[HSE06@PBE] Janus SnSSe (P3m1), two-dimensional crystal, 3 monolayers: calculated band-gap energy = 1.3 eV; vs observed: SnSSe (alloy, P-3m1): band gap 1.59 eV (nanostructure, diffuse reflectance)
[LDA] Mo1 Se2 Te2 Ti1 (P-6m2), neutral titanium monovacancy (V_Ti), 24-atom supercell, referenced to the pure elements: energy of formation = 2.2 eV
[PBE] Mo1 S2 Se2 Ta1, neutral tantalum monovacancy (V_Ta) in a sheet, 36-atom host supercell: thickness between the outermost atoms = 3.394 Å, average outward movement of the atoms coordinating the defect site = -0.087 Å, largest displacement magnitude among host-lattice atoms = 0.210 Å
[PET-MAD-S 1.6+D3(BJ) (machine-learned potential)] S1 Sb4 Se1 Te4 (Cm): Hill-averaged shear modulus GH = 18.80 GPa, E_VRH = 47.45 GPa, Hill-averaged Poisson ratio = 0.262
[PBEsol] (111) cubic SrF2 surface, t_film = 13.3 Å: surface formation energy = 0.4 J/m²; vs observed: surface energy 0.43 J/m² (single crystal, (111) face, cleavage)
[PBE] Al3 B5 N8 (Cm), neutral nitrogen monovacancy (V_N) (site 7 of 8), 32-atom host supercell (remark: doubtful): total spin moment per cell = 0.249 μB, maximum site-projected spin moment = 0.021 μB
[LDA] (11-20) Co1 Pd1 surface (R-3m), t_film = 9.2 Å: electronic density of states near the Fermi level (within about 0.2 eV) = 1.296 states/eV per atom, maximum site-projected spin moment = 1.991 μB
[PBE0+D3(BJ)-ATM] Cu2 O4 S1 (Fddd), two-dimensional crystal, 1-layer: electron affinity = 2.1 eV
[vdW-DF-cx] Pd (Fm-3m), (001) surface, 5.9 Å film: surface formation energy = 2.1 J/m²; vs observed: Pd (fcc, Fm-3m): mean surface energy 2.1 J/m²
[r2SCAN] (11-20) Cd1 Pb1 S1 Se1 surface (P3m1), t_film = 6.1 Å: ionization potential = 5.1 eV
[PBE] wurtzite MgO (P63mc): calculated width of the largest electronic gap close to EF = 3.126 eV, calculated ε(lowest unoccupied) − ε(highest occupied) = 3.126 eV; vs observed: MgO (Fm-3m): band gap 7.83 eV
[PBEsol] 2H-Au, indium at a substitutional site (In_Au), on 1 of 36 sublattice sites: substitution energy = -0.9 eV
[r2SCAN] (11-20) hexagonal CdS surface, t_film = 10.3 Å: surface formation energy = 0.4 J/m²
[PBEsol] (100) Pb1 Sc3 surface (I4/mmm), t_film = 6.5 Å: average nearest-neighbor distance = 3.078 Å, distance between the top and bottom atomic planes of the slab = 4.407 Å, minimum distance between any two atoms = 3.050 Å
[CHGNet 0.3.0+D3(BJ) (machine-learned potential)] rhombohedral Bi2Te3 (R-3m): volume = 34 Å³/atom; vs observed: volume 33.95 Å³/atom (diffraction)
[MACE-MPA-0 (machine-learned potential)] Ag1 Cl5 Cu2 Li2 (C2/m): highest Gamma-point phonon wavenumber of the calculated cell = 346.5 cm⁻¹
[PBEsol] (11-20) Ge2 Si1 Sn1 surface (R3m), H-capped slab of thickness 6.2 Å: ionization potential = 4.7 eV
[PBEsol] Al2 As3 Ga1 (P3m1), neutral native aluminum interstitial (Al_i), 36-atom supercell, referenced to the pure elements (remark: doubtful: it includes the strain energy of another functional's geometry): energy of formation = 2.4 eV
[mBJ] Ga1 In3 N4 (P-43m): calculated band-gap energy = 1.0 eV
[PBE] TiTaAgAl3 (Amm2), (010) surface, 8.0 Å film: average nearest-neighbor distance = 2.750 Å, distance between the top and bottom atomic planes of the slab = 6.341 Å, minimum distance between any two atoms = 2.685 Å
[PBEsol] WC-type NbN, carbon incorporated on the nitrogen sublattice (C_N), on 1 of 18 sublattice sites: cell length a = 2.938 Å, c-axis length = 2.853 Å, mean distance between the dopant and its 6 nearest neighbours = 2.216 Å, volume change per atom = 0.225 %
[LDA] CaFe2PAs (I4mm), (100) surface, 5.7 Å film (remark: doubtful): electronic density of states near the Fermi level (within about 0.2 eV) = 0.930 states/eV per atom
[SCAN] Al4 As1 P3 (Amm2), neutral phosphorus monovacancy (V_P) (site 2 of 2), biaxial ε∥ = -1.2% on (001), 32 atoms/cell: total spin moment per cell = 1 μB, maximum site-projected spin moment = 0.070 μB
[PBE] (001) Mn1 Se1 surface (Fm-3m), t_film = 13.1 Å (remark: not the ground state): calculated band-gap energy = 0.0 eV; vs observed: bulk Mn1 Se1 (NaCl type, Fm-3m): band gap 2.5 eV